1. Cd2KSb2 (P4/nmm): HSE06 with spin-orbit coupling computed bandgap 0.00 eV
2. ZnNa2Se2 (Ibam): HSE06 computed bandgap 2.94 eV [experiment: band gap = 2.9 eV (powder, diffuse reflectance)]
3. MgAl2Se4 (R-3m): r2SCAN computed bandgap 1.73 eV
4. InBi7Sb8O32 (C2): G0W0 with spin-orbit coupling computed bandgap 4.12 eV
5. Y6Bi17CoO36 (P1): r2SCAN computed bandgap 1.15 eV
6. ordered Ba0.5Sr0.5ZrO3 (P4/mmm): an optimally tuned hybrid with spin-orbit coupling computed bandgap 5.45 eV
7. ordered Sr5.75Ca0.25SnO8 (Cmmm): r²SCANh computed bandgap 3.75 eV
8. ordered Hf0.25Ti0.75N (Pm-3m): HSE06 computed bandgap 0.00 eV
9. Ba4DyO10B3 (Cm): r²SCAN+rVV10 (remark: 4f levels left out) computed bandgap 4.24 eV
10. Li2TeO4 (P4122): HSE06 computed bandgap 4.47 eV
11. PbSrGeO4 (P212121): HSE06 computed bandgap 4.75 eV
12. Ta3LuO9 (P21/m): HSE06 computed bandgap 5.00 eV